Ca2B5O9Br (Pnn2): calculated and measured properties

### Volume
| source | value | notes |
|---|---|---|
| r2SCAN meta-GGA | 11.86 Å³/atom | calculated |
| experiment | 11.87 Å³/atom | diffraction |